Relaxed structures from a DFT study of K on Dy's site in Dy2O3 (Ia-3)

They can include metastable forms and reference structures, such as a clean host or a free molecule. Learned potentials proposed many of the starting structures, and made any amorphous part.

A periodic cell (Dy31KO48, charge +3, atomic moments summing to 2.6 μB), relaxed in r2SCAN with forces of up to 0.29 eV/Å left:
80
Lattice="0 0 -10.5989 0 10.5989 0 10.5989 0 0" pbc="T T T"
O 4.002 1.582 -9.824
O 6.797 3.955 -9.58
O 9.099 9.217 -9.569
O 1.488 6.644 -9.54
O 9.568 1.481 -9.258
O 1.039 3.813 -9.28
O 4.224 9.114 -9.268
O 6.314 6.851 -9.237
O 1.175 9.466 -9.211
O 6.719 1.043 -9.101
O 3.928 4.254 -9.121
O 9.193 6.325 -9.138
Dy 5.356 2.659 -8.33
Dy 10.549 7.852 -8.253
K 2.715 0.36 -8.143
Dy 8.318 0.001 -7.964
Dy 2.31 5.264 -7.977
Dy 7.555 5.339 -7.985
Dy 10.425 2.839 -7.722
Dy 5.291 7.985 -7.7
O 9.176 4.315 -6.838
O 3.888 6.463 -6.821
O 6.597 9.589 -6.808
O 6.353 3.838 -6.697
O 1.018 6.688 -6.667
O 4.313 1.702 -6.59
O 9.538 9.089 -6.649
O 9.299 1.382 -6.376
O 1.44 3.718 -6.431
O 6.748 6.704 -6.391
O 3.512 9.452 -6.094
O 2.461 10.339 -5.774
Dy 5.367 0.136 -5.284
Dy 7.945 3.002 -5.318
Dy 5.301 5.333 -5.326
Dy 10.565 5.258 -5.279
Dy 2.564 7.489 -5.265
Dy 7.884 8.268 -5.31
Dy 2.753 2.383 -5.182
Dy 10.504 10.506 -5.176
O 6.853 1.394 -4.285
O 3.801 3.987 -4.252
O 9.08 6.649 -4.28
O 1.466 9.152 -4.161
O 1.057 1.463 -4.004
O 9.525 3.783 -3.96
O 4.228 6.813 -3.955
O 6.316 9.147 -3.956
O 6.68 4.278 -3.869
O 1.338 6.313 -3.819
O 9.211 9.527 -3.794
O 4.001 1.124 -3.719
Dy 10.546 7.886 -2.962
Dy 5.349 2.709 -2.948
Dy 7.585 0.009 -2.65
Dy 8.264 5.288 -2.661
Dy 2.364 0.022 -2.631
Dy 3.001 5.342 -2.639
Dy 10.592 2.66 -2.358
Dy 5.285 7.971 -2.334
O 9.22 1.064 -1.559
O 1.359 4.276 -1.557
O 6.659 6.356 -1.512
O 3.933 9.559 -1.497
O 6.384 1.508 -1.396
O 4.255 3.87 -1.406
O 9.531 6.786 -1.382
O 1.034 9.101 -1.406
O 1.489 1.378 -1.073
O 9.115 3.921 -1.078
O 3.801 6.694 -1.054
O 6.809 9.225 -1.066
Dy 10.529 0.023 -0.109
Dy 2.622 3.05 -0.103
Dy 7.949 2.328 -0.024
Dy 5.286 5.323 -0.027
Dy 10.591 5.306 -0.039
Dy 7.937 7.604 -0.035
Dy 2.638 8.28 -0.013
Dy 5.338 10.592 -0.021

A periodic cell (Dy31KO48), relaxed in r2SCAN with forces of up to 0.24 eV/Å left:
80
Lattice="0 0 -10.5989 0 10.5989 0 10.5989 0 0" pbc="T T T"
Dy 0.024 5.281 -10.573
Dy 7.923 7.63 -10.564
Dy 2.968 8.042 -10.499
O 1.32 9.358 -9.684
O 3.791 1.37 -9.575
O 6.781 3.917 -9.567
O 1.559 6.606 -9.499
O 8.903 9.14 -9.349
O 1.055 3.769 -9.206
O 6.293 6.771 -9.227
O 4.301 9.112 -9.151
O 6.598 1.014 -9.12
O 9.248 1.769 -9.052
O 3.953 4.272 -9.106
O 9.233 6.322 -9.074
Dy 10.536 7.939 -8.368
Dy 5.303 2.646 -8.316
Dy 3.039 0.047 -7.973
Dy 7.605 5.264 -7.955
Dy 8.256 0.052 -7.936
Dy 2.326 5.267 -7.923
Dy 10.549 2.651 -7.594
Dy 5.336 7.932 -7.563
O 1.348 0.942 -6.888
O 9.211 4.272 -6.769
O 3.933 6.352 -6.778
O 6.672 9.557 -6.769
O 4.219 1.448 -6.731
O 6.345 3.774 -6.673
O 1.05 6.834 -6.683
O 9.621 9.095 -6.649
O 1.485 3.919 -6.315
O 6.835 6.654 -6.335
O 3.757 9.235 -6.348
O 9.139 1.355 -6.219
Dy 2.636 2.293 -5.331
Dy 7.97 2.993 -5.265
Dy 0.003 5.324 -5.328
Dy 5.312 5.287 -5.311
Dy 2.636 7.621 -5.278
Dy 7.982 8.306 -5.321
Dy 0.009 10.581 -5.26
Dy 5.294 10.578 -5.312
O 6.739 1.376 -4.303
O 3.806 3.897 -4.306
O 9.147 6.719 -4.216
O 1.073 1.503 -3.995
O 4.257 6.78 -3.963
O 6.341 9.089 -3.98
O 1.502 9.194 -4.026
O 9.574 3.875 -3.946
O 3.919 1.025 -3.821
O 6.68 4.263 -3.787
O 1.361 6.345 -3.805
O 9.232 9.522 -3.769
Dy 5.288 2.644 -3.018
Dy 10.542 7.885 -2.974
Dy 7.587 0.043 -2.689
Dy 2.999 5.263 -2.693
Dy 2.409 0.06 -2.596
Dy 8.31 5.303 -2.631
Dy 0.036 2.695 -2.373
Dy 5.357 7.918 -2.368
O 9.037 1.359 -1.816
O 1.384 4.348 -1.48
O 6.701 6.34 -1.505
O 3.944 9.439 -1.487
O 6.242 1.471 -1.394
O 4.262 3.788 -1.406
O 9.575 6.839 -1.324
O 1.646 1.527 -1.248
O 3.9 6.569 -1.14
O 6.813 9.229 -1.079
O 9.11 4.007 -1.019
O 1.186 9.039 -0.607
K 10.347 0.272 -0.056
Dy 7.917 2.358 -0.061
Dy 2.648 3.005 -0.029
Dy 5.346 5.234 -0.042
Dy 5.318 10.597 -0.021

A periodic cell (Dy63KO96, charge -2), relaxed in r2SCAN:
160
Lattice="-10.5989 -10.5989 0 -10.5989 0 -10.5989 0 -10.5989 -10.5989" pbc="T T T"
O -12.281 -12.099 -19.943
O -14.867 -14.419 -19.818
O -17.251 -16.929 -19.686
Dy -12.922 -10.567 -18.553
Dy -13.591 -15.906 -18.549
Dy -15.878 -13.242 -18.202
Dy -10.624 -7.947 -18.206
O -17.257 -14.852 -17.392
O -14.529 -11.636 -17.368
O -9.22 -9.542 -17.393
O -16.93 -19.686 -17.251
O -14.853 -17.392 -17.256
O -11.62 -12.092 -17.209
O -19.687 -17.25 -16.929
O -14.388 -14.522 -16.936
O -12.074 -9.221 -16.864
Dy -13.242 -18.202 -15.878
Dy -15.887 -15.886 -15.886
Dy -10.599 -15.897 -15.898
Dy -18.55 -13.591 -15.905
Dy -13.239 -12.892 -15.89
Dy -10.589 -10.594 -15.901
Dy -5.3 -10.597 -15.898
Dy -7.951 -8.285 -15.903
O -14.42 -19.817 -14.867
O -17.392 -17.256 -14.852
O -12.086 -14.514 -14.848
O -9.086 -11.974 -14.843
O -14.41 -9.221 -14.846
O -11.637 -17.368 -14.529
O -16.937 -14.387 -14.522
O -14.849 -12.085 -14.514
O -9.54 -9.094 -14.516
O -11.645 -6.795 -14.521
O -14.522 -16.936 -14.388
O -19.818 -14.867 -14.419
O -9.222 -14.846 -14.409
O -11.962 -11.635 -14.378
O -6.677 -9.552 -14.402
Dy -15.906 -18.549 -13.591
Dy -10.595 -13.244 -13.588
Dy -2.991 -10.573 -13.25
Dy -18.202 -15.878 -13.242
Dy -12.892 -15.889 -13.238
Dy -13.588 -10.595 -13.244
Dy -8.287 -10.598 -13.248
Dy -12.913 -5.293 -13.246
Dy -10.568 -18.553 -12.921
Dy -15.89 -13.238 -12.892
Dy -5.294 -13.247 -12.912
Dy -10.599 -7.948 -12.91
O -12.099 -19.943 -12.28
O -9.221 -16.864 -12.074
O -14.515 -14.848 -12.085
O -19.944 -12.28 -12.099
O -6.681 -11.657 -12.103
O -17.209 -11.62 -12.092
O -11.968 -9.553 -12.091
O -9.223 -6.354 -12.111
O -11.635 -14.378 -11.962
O -9.554 -12.091 -11.967
O -14.843 -9.085 -11.974
O -4.333 -9.123 -11.976
O -6.35 -6.787 -11.975
O -11.655 -3.804 -11.977
O -3.805 -11.977 -11.655
O -12.104 -6.681 -11.658
O -12.092 -17.209 -11.62
O -17.368 -14.529 -11.636
O -6.796 -14.52 -11.644
O -14.378 -11.962 -11.635
O -9.105 -9.229 -11.644
Dy -7.947 -18.206 -10.624
Dy -10.594 -15.901 -10.588
Dy -5.3 -15.897 -10.598
Dy -13.244 -13.588 -10.595
Dy -18.554 -12.921 -10.567
Dy -7.949 -12.909 -10.599
Dy -15.902 -10.588 -10.594
Dy -10.598 -10.597 -10.597
Dy -5.296 -10.608 -10.603
Dy -13.249 -8.287 -10.598
Dy -2.644 -8.276 -10.63
Dy -7.952 -7.608 -10.602
Dy -10.604 -5.296 -10.608
Dy -5.298 -5.298 -10.598
Dy -13.25 -2.991 -10.573
O -12.091 -11.967 -9.553
O -6.819 -9.235 -9.562
O -14.403 -6.676 -9.552
O -3.829 -6.668 -9.56
O -9.106 -3.988 -9.577
O -9.094 -14.516 -9.539
O -17.393 -9.22 -9.542
O -9.543 -17.393 -9.22
O -14.847 -14.409 -9.221
O -16.864 -12.074 -9.221
O -6.354 -12.111 -9.222
O -11.644 -9.105 -9.229
O -9.562 -6.819 -9.235
O -11.975 -14.843 -9.085
O -9.229 -11.643 -9.105
O -3.989 -9.577 -9.105
O -14.517 -9.54 -9.094
O -1.254 -8.917 -9.098
O -6.682 -6.348 -9.111
O -11.977 -4.333 -9.123
O -9.099 -1.254 -8.917
Dy -10.598 -13.248 -8.287
Dy -15.904 -7.95 -8.285
Dy -5.307 -7.958 -8.305
Dy -10.63 -2.644 -8.276
Dy -7.609 -10.602 -7.952
Dy -8.305 -5.307 -7.959
Dy -2.995 -5.319 -7.955
Dy -8.285 -15.903 -7.95
Dy -18.207 -10.624 -7.947
Dy -12.91 -10.598 -7.949
Dy -10.602 -7.952 -7.608
Dy -5.292 -2.647 -7.606
O -14.521 -11.644 -6.795
O -9.235 -9.561 -6.819
O -11.976 -6.35 -6.787
O -1.379 -6.33 -6.777
O -6.676 -4.26 -6.809
O -9.553 -14.402 -6.676
O -11.658 -12.103 -6.681
O -6.349 -9.111 -6.682
O -4.261 -6.809 -6.675
O -9.56 -3.828 -6.668
O -6.788 -11.975 -6.35
O -12.112 -9.222 -6.353
O -9.112 -6.682 -6.348
O -3.805 -3.94 -6.344
O -6.778 -1.379 -6.33
Dy -13.247 -12.912 -5.294
Dy -10.609 -10.603 -5.296
Dy -5.299 -10.597 -5.298
Dy -7.959 -8.305 -5.306
Dy -2.648 -7.606 -5.291
Dy -5.311 -5.31 -5.31
Dy 0 -5.298 -5.298
Dy -7.955 -2.994 -5.319
O -9.123 -11.976 -4.333
O -6.81 -6.675 -4.26
O -1.511 -3.946 -4.267
O -9.578 -9.105 -3.988
O -6.345 -3.805 -3.94
O -4.268 -1.51 -3.946
O -11.977 -11.654 -3.804
O -6.668 -9.559 -3.829
O -3.941 -6.344 -3.805
Dy -10.574 -13.25 -2.991
Dy -5.319 -7.955 -2.994
Dy -8.276 -10.63 -2.644
Dy -7.606 -5.291 -2.647
O -3.947 -4.268 -1.51
O -6.331 -6.777 -1.379
O -8.918 -9.098 -1.254
K -0.001 0 0

A periodic cell (Dy63KO96, charge -1, atomic moments summing to 0.8 μB), relaxed in r2SCAN:
160
Lattice="-10.5989 -10.5989 0 -10.5989 0 -10.5989 0 -10.5989 -10.5989" pbc="T T T"
O -12.262 -12.095 -19.948
O -14.865 -14.417 -19.82
O -17.259 -16.934 -19.696
Dy -13.597 -15.907 -18.545
Dy -12.935 -10.571 -18.536
Dy -15.888 -13.245 -18.205
Dy -10.617 -7.94 -18.198
O -17.261 -14.854 -17.398
O -14.531 -11.64 -17.372
O -9.223 -9.546 -17.403
O -16.934 -19.694 -17.26
O -14.855 -17.396 -17.262
O -11.627 -12.094 -17.221
O -19.695 -17.259 -16.936
O -14.395 -14.522 -16.937
O -12.082 -9.22 -16.883
Dy -13.246 -18.204 -15.888
Dy -15.895 -15.895 -15.895
Dy -18.545 -13.597 -15.908
Dy -13.242 -12.897 -15.89
Dy -10.59 -10.595 -15.897
Dy -7.946 -8.284 -15.904
O -14.418 -19.819 -14.865
O -17.397 -17.26 -14.855
O -14.409 -9.221 -14.853
O -12.089 -14.516 -14.849
O -9.09 -11.97 -14.849
O -11.641 -17.37 -14.532
O -16.936 -14.393 -14.523
O -14.849 -12.088 -14.518
O -9.542 -9.095 -14.524
O -11.645 -6.793 -14.523
O -14.523 -16.936 -14.395
O -19.819 -14.864 -14.419
O -9.221 -14.851 -14.409
O -11.964 -11.637 -14.383
O -6.675 -9.552 -14.405
Dy -15.907 -18.544 -13.596
Dy -10.591 -13.246 -13.591
Dy -3.001 -10.581 -13.258
Dy -12.912 -5.294 -13.252
Dy -18.204 -15.886 -13.246
Dy -12.898 -15.888 -13.241
Dy -13.59 -10.59 -13.248
Dy -8.287 -10.598 -13.249
Dy -10.577 -18.537 -12.935
Dy -15.889 -13.24 -12.898
Dy -5.294 -13.25 -12.914
Dy -10.599 -7.949 -12.912
O -12.095 -19.948 -12.264
O -9.219 -16.882 -12.081
O -14.517 -14.847 -12.09
O -19.946 -12.264 -12.097
O -6.675 -11.655 -12.103
O -17.219 -11.625 -12.094
O -11.969 -9.552 -12.093
O -9.226 -6.349 -12.109
O -11.637 -14.381 -11.964
O -9.553 -12.092 -11.97
O -14.847 -9.088 -11.972
O -4.316 -9.118 -11.978
O -6.346 -6.788 -11.976
O -11.65 -3.794 -11.975
O -3.794 -11.975 -11.651
O -12.102 -6.675 -11.656
O -12.095 -17.219 -11.627
O -17.371 -14.53 -11.641
O -6.793 -14.522 -11.646
O -14.382 -11.962 -11.639
O -9.105 -9.228 -11.646
Dy -7.94 -18.196 -10.616
Dy -15.897 -15.897 -10.599
Dy -10.597 -15.895 -10.591
Dy -13.247 -13.589 -10.591
Dy -18.537 -12.932 -10.576
Dy -7.95 -12.91 -10.6
Dy -15.895 -10.589 -10.597
Dy -10.599 -10.597 -10.6
Dy -5.303 -10.607 -10.602
Dy -13.248 -8.286 -10.599
Dy -2.66 -8.265 -10.623
Dy -7.95 -7.606 -10.608
Dy -10.601 -5.302 -10.608
Dy -13.259 -3.003 -10.584
O -12.092 -11.968 -9.553
O -6.816 -9.234 -9.56
O -14.404 -6.674 -9.553
O -3.824 -6.666 -9.556
O -9.103 -3.979 -9.572
O -9.096 -14.522 -9.543
O -17.403 -9.222 -9.548
O -9.548 -17.402 -9.223
O -14.851 -14.407 -9.222
O -16.881 -12.079 -9.221
O -6.351 -12.109 -9.226
O -11.645 -9.104 -9.229
O -9.56 -6.815 -9.235
O -11.972 -14.847 -9.089
O -9.229 -11.645 -9.106
O -3.979 -9.572 -9.104
O -14.522 -9.541 -9.096
O -1.25 -8.936 -9.103
O -6.68 -6.349 -9.109
O -11.978 -4.314 -9.117
O -9.102 -1.25 -8.934
Dy -10.598 -13.247 -8.288
Dy -5.308 -7.956 -8.301
Dy -15.903 -7.946 -8.286
Dy -10.619 -2.66 -8.263
Dy -12.911 -10.598 -7.95
Dy -7.608 -10.607 -7.951
Dy -8.299 -5.308 -7.958
Dy -2.993 -5.309 -7.952
Dy -8.285 -15.903 -7.947
Dy -18.197 -10.616 -7.941
Dy -10.607 -7.949 -7.608
Dy -5.291 -2.652 -7.602
O -14.522 -11.645 -6.794
O -9.235 -9.56 -6.816
O -11.976 -6.345 -6.79
O -1.378 -6.333 -6.782
O -6.675 -4.261 -6.803
O -9.552 -14.404 -6.677
O -11.655 -12.101 -6.676
O -6.35 -9.108 -6.682
O -4.262 -6.802 -6.676
O -9.556 -3.826 -6.667
O -12.108 -9.225 -6.35
O -6.789 -11.976 -6.347
O -9.108 -6.68 -6.35
O -3.801 -3.936 -6.343
O -6.779 -1.377 -6.334
Dy -10.599 -15.898 -5.301
Dy -13.25 -12.912 -5.295
Dy -15.898 -10.597 -5.3
Dy -10.608 -10.601 -5.303
Dy -5.3 -10.598 -5.301
Dy -7.956 -8.3 -5.309
Dy -2.652 -7.601 -5.292
Dy -10.599 -5.298 -5.3
Dy -5.302 -5.303 -5.303
Dy -7.951 -2.992 -5.311
O -9.117 -11.978 -4.319
O -6.803 -6.675 -4.262
O -1.502 -3.938 -4.263
O -9.571 -9.104 -3.978
O -6.343 -3.8 -3.937
O -4.263 -1.502 -3.94
O -11.974 -11.65 -3.795
O -6.667 -9.557 -3.827
O -3.935 -6.343 -3.802
Dy -10.58 -13.257 -3.001
Dy -5.31 -7.952 -2.994
Dy -8.264 -10.626 -2.661
Dy -7.601 -5.29 -2.654
O -3.939 -4.263 -1.504
O -6.333 -6.78 -1.379
O -8.935 -9.102 -1.251
K -10.597 -10.601 -0.002
Dy -5.3 -5.299 -0.002

A periodic cell (Dy31KO48), relaxed in HSE06 with forces of up to 0.39 eV/Å left:
80
Lattice="0 0 -10.5989 0 10.5989 0 10.5989 0 0" pbc="T T T"
Dy 2.699 3.041 -10.595
Dy 10.59 5.244 -10.576
Dy 5.341 5.298 -10.591
Dy 7.97 7.65 -10.561
Dy 7.886 2.354 -10.513
Dy 2.808 8.194 -10.395
K 0.299 0.32 -10.205
O 1.497 6.582 -9.589
O 3.765 1.36 -9.537
O 6.793 3.908 -9.537
O 9.01 9.174 -9.422
O 1.052 3.755 -9.208
O 6.359 6.78 -9.21
O 4.381 9.077 -9.217
O 6.578 1.008 -9.113
O 9.292 1.743 -9.051
O 3.969 4.281 -9.062
O 9.214 6.274 -9.117
O 1.572 9.281 -8.934
Dy 5.277 2.635 -8.26
Dy 10.57 7.933 -8.296
Dy 8.273 0.012 -7.96
Dy 2.301 5.281 -7.93
Dy 7.619 5.271 -7.93
Dy 3.019 10.568 -7.907
Dy 10.569 2.673 -7.554
Dy 5.336 7.919 -7.568
O 1.376 1.031 -6.851
O 3.925 6.333 -6.786
O 6.668 9.55 -6.782
O 9.228 4.286 -6.733
O 1.038 6.778 -6.657
O 9.57 9.09 -6.678
O 4.278 1.484 -6.65
O 6.35 3.765 -6.649
O 9.114 1.362 -6.271
O 1.514 3.944 -6.309
O 6.796 6.622 -6.341
O 3.825 9.209 -6.308
Dy 7.938 8.274 -5.358
Dy 2.671 2.32 -5.331
Dy 7.971 2.98 -5.267
Dy 0.022 5.307 -5.262
Dy 5.298 5.276 -5.291
Dy 2.634 7.6 -5.283
Dy 5.316 10.589 -5.291
Dy 10.595 10.583 -5.322
O 6.809 1.35 -4.233
O 3.81 3.911 -4.235
O 9.098 6.68 -4.221
O 1.479 9.19 -4.205
O 1.068 1.534 -4.03
O 9.123 9.511 -3.964
O 9.585 3.803 -3.908
O 4.255 6.78 -3.922
O 6.319 9.072 -3.918
O 3.948 1.035 -3.801
O 6.686 4.249 -3.779
O 1.361 6.378 -3.752
Dy 5.32 2.639 -2.981
Dy 10.472 8.001 -3.033
Dy 2.3 0.08 -2.703
Dy 7.605 10.51 -2.695
Dy 3 5.303 -2.643
Dy 8.313 5.27 -2.627
Dy 0.136 2.652 -2.344
Dy 5.271 7.922 -2.293
O 0.026 10.065 -1.885
O 9.664 0.593 -1.824
O 1.384 4.315 -1.492
O 6.689 6.342 -1.506
O 6.451 1.456 -1.398
O 4.324 3.809 -1.362
O 3.715 9.46 -1.438
O 1.786 1.57 -1.262
O 9.604 6.814 -1.348
O 9.131 3.784 -1.09
O 6.726 9.215 -1.062
O 3.83 6.63 -1.01
Dy 5.266 0.029 -0.027

A periodic cell (Dy31KO48, charge -1, net moment 1 μB), relaxed in HSE06:
80
Lattice="0 0 -10.5989 0 10.5989 0 10.5989 0 0" pbc="T T T"
K 0.019 0.006 -10.579
Dy 5.303 0.007 -10.593
Dy 5.282 5.275 -10.593
Dy 2.66 8.273 -10.576
O 6.785 3.933 -9.552
O 3.786 1.368 -9.547
O 1.522 6.614 -9.542
O 8.871 9.154 -9.319
O 1.041 3.782 -9.227
O 6.327 6.764 -9.221
O 4.325 9.105 -9.221
O 6.619 1.054 -9.085
O 9.354 1.648 -9.093
O 3.933 4.253 -9.092
O 9.219 6.38 -9.096
O 1.492 9.358 -8.93
Dy 5.28 2.648 -8.287
Dy 0.08 7.905 -8.236
Dy 2.326 5.265 -7.948
Dy 7.606 5.284 -7.944
Dy 3.001 10.574 -7.947
Dy 8.216 0.153 -7.844
Dy 10.585 2.658 -7.606
Dy 5.315 7.956 -7.602
O 1.37 1.048 -6.824
O 9.227 4.275 -6.78
O 3.94 6.335 -6.799
O 6.653 9.57 -6.76
O 4.266 1.504 -6.652
O 6.349 3.796 -6.66
O 1.057 6.778 -6.658
O 9.514 9.117 -6.732
O 1.51 3.934 -6.331
O 6.803 6.664 -6.339
O 3.819 9.212 -6.332
O 9.107 1.4 -6.245
Dy 2.643 2.297 -5.302
Dy 7.951 3.016 -5.255
Dy 0.01 5.288 -5.282
Dy 5.3 5.294 -5.292
Dy 2.666 7.6 -5.299
Dy 7.947 8.292 -5.295
Dy 0.022 10.597 -5.304
Dy 5.28 10.593 -5.274
O 6.777 1.381 -4.268
O 3.789 3.936 -4.256
O 9.097 6.662 -4.271
O 1.493 9.215 -4.324
O 1.026 1.485 -3.977
O 9.569 3.824 -3.916
O 4.274 6.808 -3.921
O 6.347 9.086 -3.924
O 3.919 1.038 -3.808
O 6.664 4.264 -3.777
O 1.386 6.335 -3.816
O 9.235 9.545 -3.82
Dy 5.276 2.637 -2.99
Dy 0.033 7.949 -2.991
Dy 7.627 0.036 -2.655
Dy 2.996 5.319 -2.634
Dy 8.312 5.297 -2.647
Dy 2.315 10.567 -2.635
Dy 0.032 2.633 -2.313
Dy 5.309 7.958 -2.3
O 9.125 1.221 -1.65
O 1.373 4.324 -1.486
O 6.666 6.326 -1.496
O 1.232 8.923 -1.476
O 3.989 9.561 -1.5
O 6.291 1.49 -1.379
O 4.256 3.811 -1.378
O 9.543 6.813 -1.371
O 1.664 1.479 -1.23
O 9.104 3.977 -1.02
O 3.832 6.668 -1.034
O 6.876 9.23 -1.015
Dy 7.955 2.323 -0.028
Dy 2.643 2.979 -0.028
Dy 0.015 5.301 -0.002
Dy 7.899 7.522 -0.024

A periodic cell (Dy31KO48, charge -2), relaxed in HSE06:
80
Lattice="0 0 -10.5989 0 10.5989 0 10.5989 0 0" pbc="T T T"
Dy 5.301 0 -10.593
Dy 0.003 5.3 -10.593
Dy 5.301 5.299 -10.593
Dy 7.954 7.612 -10.564
Dy 2.644 8.277 -10.561
K 0 10.597 -10.594
O 6.777 3.925 -9.557
O 1.503 6.625 -9.555
O 3.783 1.369 -9.542
O 8.928 9.115 -9.355
O 1.053 3.781 -9.224
O 6.34 6.772 -9.211
O 4.322 9.104 -9.214
O 6.627 1.037 -9.093
O 9.365 1.671 -9.11
O 3.94 4.261 -9.089
O 9.222 6.277 -9.098
O 1.485 9.362 -8.921
Dy 5.291 2.637 -8.289
Dy 10.569 7.956 -8.271
Dy 8.278 0.033 -7.95
Dy 2.306 5.288 -7.955
Dy 7.607 5.271 -7.951
Dy 2.988 10.571 -7.946
Dy 10.573 2.647 -7.607
Dy 5.329 7.957 -7.599
O 1.371 1.05 -6.811
O 9.22 4.261 -6.767
O 3.941 6.339 -6.805
O 6.676 9.563 -6.769
O 4.263 1.504 -6.655
O 6.34 3.789 -6.654
O 1.038 6.775 -6.668
O 9.564 9.099 -6.617
O 9.106 1.379 -6.272
O 1.505 3.937 -6.331
O 6.813 6.66 -6.333
O 3.828 9.218 -6.332
Dy 0.002 0.001 -5.292
Dy 5.302 0 -5.293
Dy 2.639 2.303 -5.304
Dy 7.959 2.994 -5.266
Dy 0.002 5.299 -5.293
Dy 5.3 5.3 -5.293
Dy 2.644 7.604 -5.321
Dy 7.963 8.295 -5.283
O 6.775 1.381 -4.255
O 3.79 3.938 -4.253
O 9.098 6.662 -4.254
O 1.497 9.22 -4.315
O 1.039 1.5 -3.967
O 9.566 3.824 -3.918
O 4.262 6.811 -3.932
O 6.34 9.094 -3.931
O 3.927 1.036 -3.818
O 6.662 4.26 -3.782
O 1.383 6.337 -3.82
O 9.233 9.548 -3.775
Dy 5.275 2.641 -2.987
Dy 0.031 7.951 -2.98
Dy 7.614 0.028 -2.642
Dy 2.996 5.327 -2.635
Dy 8.297 5.309 -2.631
Dy 2.325 10.567 -2.636
Dy 0.034 2.643 -2.316
Dy 5.312 7.961 -2.296
O 9.116 1.238 -1.666
O 1.381 4.321 -1.489
O 6.664 6.338 -1.498
O 1.239 8.927 -1.478
O 3.977 9.562 -1.494
O 6.28 1.495 -1.372
O 4.263 3.825 -1.375
O 9.55 6.818 -1.362
O 1.673 1.483 -1.23
O 9.101 3.976 -1.03
O 3.826 6.674 -1.029
O 6.821 9.231 -1.043
Dy 7.96 2.323 -0.026
Dy 2.649 2.986 -0.022

A periodic cell (Dy31KO48, charge -1, net moment 1 μB), relaxed in HSE06:
80
Lattice="0 0 -10.5989 0 10.5989 0 10.5989 0 0" pbc="T T T"
K 0.009 0.014 -10.577
Dy -0.001 5.285 -10.574
Dy 5.29 5.31 -10.585
Dy 7.953 7.6 -10.564
Dy 2.636 8.277 -10.565
Dy 5.301 10.593 -10.583
Dy 7.905 2.355 -10.517
O 3.783 1.366 -9.552
O 1.485 6.615 -9.571
O 6.779 3.935 -9.538
O 8.927 9.118 -9.364
O 1.051 3.769 -9.224
O 6.338 6.776 -9.21
O 4.323 9.106 -9.223
O 6.615 1.048 -9.072
O 9.36 1.661 -9.105
O 3.934 4.261 -9.086
O 9.217 6.268 -9.103
O 1.477 9.363 -8.935
Dy 5.269 2.645 -8.27
Dy 10.564 7.955 -8.277
Dy 2.3 5.292 -7.953
Dy 2.979 10.566 -7.952
Dy 8.275 0.017 -7.935
Dy 7.602 5.292 -7.93
Dy 10.575 2.644 -7.596
Dy 5.321 7.958 -7.6
O 1.369 1.046 -6.81
O 9.215 4.26 -6.776
O 3.938 6.337 -6.806
O 6.669 9.558 -6.764
O 4.254 1.501 -6.663
O 6.336 3.793 -6.655
O 1.04 6.784 -6.677
O 9.56 9.092 -6.606
O 9.106 1.371 -6.27
O 1.504 3.94 -6.331
O 6.809 6.671 -6.322
O 3.814 9.217 -6.34
Dy 0.008 -0.001 -5.293
Dy 5.278 0.001 -5.312
Dy 2.65 2.306 -5.314
Dy 7.957 2.992 -5.28
Dy 5.298 5.3 -5.294
Dy 10.594 5.319 -5.315
Dy 2.64 7.605 -5.321
Dy 7.957 8.292 -5.285
O 6.766 1.373 -4.266
O 1.491 9.215 -4.303
O 3.797 3.934 -4.247
O 9.089 6.67 -4.248
O 1.056 1.506 -3.977
O 9.573 3.833 -3.942
O 4.265 6.816 -3.934
O 6.329 9.098 -3.929
O 3.934 1.041 -3.812
O 6.666 4.252 -3.791
O 1.384 6.326 -3.82
O 9.232 9.579 -3.719
Dy 5.284 2.648 -2.988
Dy 0.035 7.938 -2.969
Dy 7.527 10.572 -2.692
Dy 3.018 5.339 -2.643
Dy 8.293 5.298 -2.65
Dy 2.327 10.565 -2.641
Dy 0.158 2.747 -2.38
Dy 5.3 7.945 -2.287
O 9.158 1.282 -1.725
O 1.403 4.349 -1.487
O 6.665 6.323 -1.497
O 1.223 8.943 -1.47
O 3.978 9.569 -1.493
O 6.374 1.497 -1.374
O 4.276 3.815 -1.368
O 9.547 6.77 -1.36
O 1.652 1.498 -1.242
O 9.115 3.857 -1.084
O 6.815 9.222 -1.051
O 3.828 6.676 -1.027
Dy 2.659 2.986 -0.012
